At the SevenNet-0 (machine-learned potential) level, AgBiGe$_2$P$_4$ (space group I-4) (+1% isotropic strain within the (001) plane) shows a cell volume per atom of 24 Å³ per atom.

According to PET-OMat-S+D3(BJ) (machine-learned potential), In$_3$GaN$_4$ (indium gallium nitride) (space group P-43m) has a cell volume per atom of 15 Å³ per atom.

According to PET-MAD-S 1.6 (machine-learned potential), GaAl6SbAs6 (space group Cm) has a cell volume per atom of 24 Å³ per atom.

According to LDA, BaSrTi$_2$O$_6$ (barium strontium titanium oxide) (space group P4/mmm) has a cell volume per atom of 12 Å³ per atom.

At the SCC-DFTB (tight binding) level, BC8 C (+1.2% isotropic strain within the (110) plane) shows a cell volume per atom of 6 Å³ per atom. Measurements on unstrained C (Fd-3m) find a volume of 5.67 Å³/atom (323 K, diffraction).

According to r²SCAN+D3(BJ)-ATM, β-cristobalite-type GeO$_2$ (space group I-42d) has a cell volume per atom of 16 Å³ per atom. Experiment gives GeO2 (P42/mnm) a volume of 9.26 Å³/atom (diffraction).

According to r2SCAN, Li$_6$CSe (space group P-6m2) has a cell volume per atom of 13 Å³ per atom.

At the rSCAN level, Ga$_3$AlN$_4$ (gallium aluminum nitride) (space group P-43m) (uniaxial [111] strain of +1%) shows a cell volume per atom of 11 Å³ per atom.

At the PBEsol level, Zn4SnSiO8 (space group I-4) shows a cell volume per atom of 12 Å³ per atom.

According to CHGNet 0.3.0 (machine-learned potential), TiSi$_2$O$_6$ (space group C222) (P = 2 GPa) has a cell volume per atom of 16 Å³ per atom.

At the PET-MAD-S 1.6 (machine-learned potential) level, baddeleyite-type TaNO (uniaxial [100] strain of +1.5%) shows a cell volume per atom of 11 Å³ per atom. When unstrained TaNO (P21/c) is measured, the volume is 10.76 Å³/atom (diffraction).

At the GFN1-xTB (tight binding) level, In$_2$PAs (space group R3m) (+2.4% isotropic strain within the (11-20) plane) shows a cell volume per atom of 28 Å³ per atom.